DFT results

Compound; Symmetry; System; Method; Remark; Result; lab value
arsenic mononitride (AsN); No. 36; ultrathin sheet, 1 layer; HSE06@PBE; -; ionization potential 5.67 eV; -
ordered Ba0.5Sr0.5Sb3; No. 123; -; DFT (PBEsol); -; volume per atom 28.8 Å³/atom; -
soda ash (Na2CO3); No. 12; -; PBE+D4; -; volume per atom 11.7 Å³/atom; volume = 11.56 Å³/atom (295 K, diffraction)
Nb2Se3; No. 11; (010) face, 6.9 Å film; r2SCAN meta-GGA; doubtful: it includes the strain energy of another functional's geometry; specific surface energy 0.80 J/m^2; -
Mg2N4SiSn; No. 6; -; HSE06 hybrid DFT; -; computed energy gap 1.39 eV; -
c-elemental silicon; -; -; DFT (PBE); -; computed energy gap 0.59 eV; band gap = 1.1 eV (diamond structure, 0 K)
LuO3Y; No. 10; -; vdW-DF; doubtful: it includes the strain energy of another functional's geometry; ΔE_f -3.83 eV per atom; -
ordered SnS0.5Se0.5; No. 26; ultrathin sheet, 3 layers; HSE06@PBE; doubtful; electron affinity (EA) 3.55 eV; -
Mo2S2SeTe; P3m1; neutral S-on-Se antisite, 24-atom cell; DFT (PBEsol); -; "computed largest eigenvalue gap in the neighborhood of the Fermi level 0.267 eV; computed highest occupied to lowest unoccupied eigenvalue gap 0.267 eV"; -
TaNb3Co8; P-4m2; Ti substituting for Nb (next to 12 Co and 4 Nb), 1 in 6; DFT-LDA; -; "length of lattice vector a 4.652 Å; length of lattice vector c 6.578 Å; average bond length at the dopant site (16 nearest neighbors) 2.747 Å; volume change per atom -0.536 %"; -
ordered Mg0.5Zn0.5O; No. 123; (110) face, 8.4 Å film; rigid-ion Morse (force field); -; specific surface energy 1.05 J/m^2; -
ordered ZnS0.8Te0.2; No. 119; -; DFT-LDA; -; average electron effective mass 0.15 m0; -
In5N2P2As; I-4m2; (100) surface, 3.9 Å film; DFT-LDA; -; computed minimum direct band gap 0.291 eV; -
tellurium (Te); -; thin (0001)-oriented layer, about 14 Å thick, with Se for the outermost Te; HSE06 hybrid DFT; -; computed energy gap 0.00 eV; -
SiO2; P1; neutral O vacancy (site 4 of 8), 24-atom cell; DFT (PBE); -; "computed largest eigenvalue gap in the neighborhood of the Fermi level 4.761 eV; computed highest occupied to lowest unoccupied eigenvalue gap 4.761 eV"; undoped SiO2 (quartz, P3121): band gap = 9.0 eV (approximate)
NaLiTaNbO6; C2; -; DFT (PBE); -; "crystal density 4.963 g/cm3; average distance from each atom to its closest neighbor 2.003 Å; length of lattice vector a 5.178 Å; b 9.736 Å; length of lattice vector c 5.377 Å; lattice angle β of the conventional cell 99.27 degrees"; -